Simulation summary

PBEsol gives Au2Cs4AsP (Amm2) (under uniaxial strain of -2.4% in the [100] direction) a hole effective mass (harmonic mean over directions) of 0.790 mₑ, a strain energy E_s of 0.927 meV atom⁻¹ and a stress along the uniaxial loading direction (positive for tension) of -0.359 GPa.
rev-vdW-DF2 predicts that SnVTa2Se8 (P3m1) has a ΔH_f of -0.60 eV/atom.
r2SCAN predicts that Zr3Ta5N6 (C2/m) has a mean distance d_avg of the 4 nearest atoms from the Zr site of 2.238 Å.
r2SCAN predicts that InCr3 (Pm-3n) has a density ρ of 8.388 g/cm^3, a mean nearest-neighbor separation of 2.445 Å, a unit-cell edge length a of 4.751 Å and a mean distance d_avg of the 12 nearest atoms from the In site of 2.656 Å.
GAM predicts that MgBi2O4 (C2/m) has a CBM effective mass of 0.66 mₑ.
r2SCAN gives NiIr2PtGe4 (Pm) a density ρ of 12.55 g/cm^3, a mean nearest-neighbor separation of 2.447 Å, a unit-cell edge length a of 5.439 Å, a unit-cell parameter b of 3.640 Å, a lattice parameter c of 6.206 Å and an interaxial angle β in the conventional cell of 90.28 °.
GW (G₀W₀@PBEsol) gives ZnPb3Se3Te (Pm) a theoretical energy gap of 1.36 eV.
HSE06 predicts that rhombohedral AlLaO3 has a theoretical energy gap of 5.50 eV. In the lab, AlLaO3 (R-3c) shows a band gap of 5.6 eV (perovskite).
PBEsol gives AuAg4CuSn4 (Pm) a shortest center-to-vertex distance in the Sn coordination polyhedron of 2.680 Å and a longest Sn bond length in the first coordination shell of 3.262 Å.
PBEsol predicts that Mn7In2O6 (C2/m) has a net spin moment of 1.60 μB per atom.
WC gives Pb2SrN2 (P-3m1) a ΔH_f of -0.40 eV/atom.
MS0 gives PbCuSr (P6_3/mmc) (cell parameters taken from SrCuGe) an average DOS within approximately ±0.2 eV of the Fermi level of 0.555 states/eV per atom.
r2SCAN predicts that Al8GaInAs4Sb6 (Pm) has a unit-cell edge length a of 7.360 Å, a unit-cell parameter b of 4.260 Å, a lattice parameter c of 17.54 Å, a density ρ of 4.362 g/cm^3, a mean nearest-neighbor separation of 2.551 Å and an interaxial angle β in the conventional cell of 97.98 °.
rev-vdW-DF2 predicts that InSH (Pm) (remark: doubtful) has a unit-cell parameter b of 10.48 Å.
r2SCAN predicts that PdInSn (P4mm) (at 4 GPa) (remark: doubtful) has an average DOS within approximately ±0.2 eV of the Fermi level of 0.415 states/eV per atom.
r2SCAN+D3(BJ) predicts that C16H10ZnN4O2 (P-1) (+2.4% uniaxial strain along [100]) has a strain energy E_s of 0.175 meV atom⁻¹ and a stress along the uniaxial loading direction (positive for tension) of 0.061 GPa.
PBEsol gives brownmillerite Fe2Sr2O5 (Pbcm) (under uniaxial strain of +1.6% in the [010] direction) a net spin moment of 0.91 μB per atom.
r2SCAN gives Al2Co8MoW (P3m1) an average DOS within approximately ±0.4 eV of the Fermi level of 0.941 states/eV per atom, a spin polarisation near the Fermi level of -41.14 % and a highest spin magnetic moment among all atomic sites of 1.853 μB.
PBEsol predicts that WN (F-43m) has a mean atomic volume of 12.4 Å³/atom. When WN (P-6m2) is measured, the volume is 10.23 Å³/atom (diffraction).
r2SCAN predicts that ZnHgPbTe3 (I4mm) (at p = 3 GPa) has a unit-cell edge length a of 4.296 Å, a lattice parameter c of 17.89 Å, a density ρ of 8.612 g/cm^3, a mean nearest-neighbor separation of 2.891 Å, a shortest center-to-vertex distance in the Te coordination polyhedron of 2.743 Å and a longest Te bond length in the first coordination shell of 3.172 Å.
r2SCAN gives CdPbS2 (P3m1) (at p = 2 GPa) a CBM effective mass of 0.41 mₑ.
PET-OMat-S+D3(BJ) (machine-learned potential) gives MgCd3S3Te (P3m1) (at p = 4 GPa) a mean atomic volume of 24.9 Å³/atom.
HSE06 predicts that Al2CuNiCo (P3m1) (at p = 3 GPa) has a theoretical energy gap of 0.00 eV.
HSE06+D3(BJ) gives CuGaSeTe (R3m) a mean atomic volume of 23.1 Å³/atom.